[B3LYP] YbB6 (Pm-3m): average volume per atom = 10 Å³ per atom
[r²SCAN+D3] ZrSnS3 (Pnma) (remark: the highest of several in any direction): zone-centre longitudinal optic mode frequency = 340 cm^-1
[HSE06, corrected for spin-orbit coupling] half-Heusler HfPdSn (F-43m): calculated bandgap energy = 0.6 eV
[r²SCAN+D4] LiCrGe2O6 (P21/c): bulk modulus B0 = 113 GPa
[r²SCAN] Sr2YNbO6 (P21/c): optical dielectric constant = 4.23
[G0W0 from r²SCAN] BaLa2In2S7 (Pbam), at the r2SCAN geometry: calculated bandgap energy = 2.6 eV
[r²SCAN] corundum-type Cr2O3: modulus of elasticity in shear (isotropic) = 119 GPa, E_iso = 304 GPa, Poisson's ratio of a randomly oriented polycrystal = 0.282, c11 = 365 GPa, c12 = 149 GPa, c13 = 178 GPa [experimental value: shear modulus 129 GPa, Young's modulus 314 GPa (experimental value quoted through Pina et al.), Poisson's ratio 0.266 (isotropic average of measured elastic constants), C11 374 GPa (eskolaite, 298 K), C12 148 GPa (eskolaite, 298 K), C13 175 GPa (eskolaite, 298 K)]
[HSE06 with spin-orbit coupling] Ag2In2GeSe6 (Cc), on the r2SCAN+rVV10 structure: calculated smallest direct gap = 1.34 eV [experimental value: band gap 1.55 eV (300 K, optical absorption edge)]
[PBE0] Cs2MgGe3Se8 (P212121): ΔHf = -0.8 eV atom⁻¹
[GGA-PBE] AlBr3 (P21/c) (remark: it relaxed far from the starting structure): a-axis length = 7.775 Å, lattice parameter b = 10.193 Å, cell length c = 9.636 Å, interaxial angle β = 96.54 degrees
[HSE06+D3] ZnCr2O4 (Fd-3m): calculated bandgap energy = 4.6 eV
[HSE] YbTe (Fm-3m): highest phonon frequency as q → 0 including the nonanalytic term = 139 cm^-1, zone-centre longitudinal optic mode frequency = 139 cm^-1 [experimental value: zone-centre LO phonon 145 cm⁻¹ (IR)]
[MACE-MPA-0 (a learned potential that was trained on PBE), at its own relaxed structure and not DFT's] In2Te3 (Imm2): average volume per atom = 37 Å³ per atom [experimental value: In2Te3 (F-43m): volume 35.18 Å³/atom (diffraction)]
[HSEsol] empressite (AgTe): calculated bandgap energy = 0.8 eV [experimental value: band gap 0.73 eV (orthorhombic)]
[vdW-DF3-opt2] L12 CrPt3: average volume per atom = 15 Å³ per atom [experimental value: volume 14.52 Å³/atom (diffraction)]
[G0W0 from PBE] calcite-type GaBO3 (R-3c), at the r2SCAN geometry: calculated bandgap energy = 6.8 eV
[vdW-DF-cx] K3Cu3Th2S7 (Cmcm): a-axis length = 4.017 Å, lattice parameter b = 14.026 Å, cell length c = 24.449 Å
[HSE] Ag2MoI4O14 (C2/c): calculated smallest direct gap = 3.71 eV
[optB86b-vdW] orthorhombic SiS2: calculated bandgap energy = 2.6 eV
[DD-RSH-CAM with spin-orbit coupling] rhombohedral CsGeCl3 (R3m), r2SCAN+rVV10 optimized structure: calculated bandgap energy = 3.2 eV
[vdW-DF-cx] Heusler Ni2TaAl: a-axis length = 5.931 Å [experimental value: a = 5.949 Å (Cu2MnAl type)]
[HSE] GdPd3 (Pm-3m): net magnetization = 1.8 μB/atom [experimental value: saturation moment per atom 1.75 μB (cubic AuCu3 type, 1.8 K, isothermal magnetisation)]
[rVV10] perovskite KZnF3: modulus of elasticity in shear (isotropic) = 35.3 GPa, E_iso = 92.0 GPa, Poisson's ratio of a randomly oriented polycrystal = 0.304, c11 = 133 GPa, c12 = 51.0 GPa, c13 = 51.0 GPa [experimental value: shear modulus 39.2 GPa (cubic perovskite, 295 K, Hill average of measured single-crystal elastic constants, ultrasonic pulse), Poisson's ratio 0.289 (perovskite, 295 K, Hill average of measured single-crystal constants, ultrasonic pulse), C11 134.5 GPa, C12 52.7 GPa]
[B3LYP] arcanite (K2SO4) (remark: the highest polar mode's): zone-centre transverse optical phonon frequency = 1144 cm^-1